Computed values

Formula  Space group  System  lab value  Method  Remark  Result
Tb3Mn3Sn8  Immm, #71  -  -  DFT (PBE)  -  V/N 24.0 Å^3/atom
Ca2PF  P-3m1  -  -  r2SCAN meta-GGA  doubtful  hole effective mass (harmonic mean over directions) 0.564 mₑ
NdO2  Fm-3m, #225  4 GPa  -  HSEsol  -  net magnetic moment μ 0.67 μB per atom
InAlPSb  R3m, #160  3 GPa  -  DFT (PBEsol)  -  single-crystal elastic constant C33 126.7 GPa; single-crystal elastic constant C44 24.63 GPa; isotropic Poisson ratio (VRH) 0.320; longitudinal wave speed c_L in a polycrystal 4.865 km s⁻¹; polycrystalline transverse sound velocity 2.501 km s⁻¹; Θ_D (elastic) 281.5 K
La3YFe4O12  Im-3m, #229  -  -  PET-OMat-S (machine-learned potential)  without LO-TO splitting  highest phonon wavenumber at q = 0 (without LO–TO splitting) 709 1/cm
Sn3TiS4Se4  P3m1, #156  -  -  DFT (PBE)  doubtful: the gap is so narrow that the bands may be inverted  conduction-band effective mass 0.74 mₑ
Fe3Ge  Pm-3m, #221  -  Fe3Ge (P63/mmc): volume 12.21 Å³/atom (diffraction)  DFT-LDA  -  V/N 11.1 Å^3/atom
Co5Pd3  C2/m, #12  [010] axis strained uniaxially by -1.5%  -  DFT (PBEsol)  -  net magnetic moment μ 1.22 μB per atom
hcp Ag  P63/mmc  -  volume 17.81 Å³/atom (diffraction)  DFT (PBE)  -  V/N 17.9 Å^3/atom
In2GaP2Sb  P3m1, #156  -  -  r2SCAN meta-GGA  -  polycrystalline transverse sound velocity 2.630 km s⁻¹; Θ_D (elastic) 291.3 K
2H-WSe2  P6_3/mmc, #194  [1-100] axis strained uniaxially by +2%  -  GFN1-xTB (tight binding)  doubtful  conduction-band effective mass 0.64 mₑ
Na6TiVO7  Pc, #7  -  -  PBE+U  -  net magnetic moment μ 0.07 μB per atom
SnGe3Si2N8  Pm  -0.5% biaxial strain in the (010) plane  -  DFT (PBE)  -  V/N 12.5 Å^3/atom
PtPdS4  -  sheet, -3% biaxial strain in its plane  -  PBE0@PBE  -  electron affinity (EA) 4.59 eV
alpha-Ge3N4  -  -  -  DFT (PBE)  -  V/N 12.8 Å^3/atom
Li2TaNbO6  R-3, #148  +2% equibiaxial strain in (10-10), other strain components zero  -  MACE-MPA-0 (machine-learned potential)  -  strain energy 9.412 meV/atom; average in-plane normal stress (+ tensile, − compressive) 6.592 GPa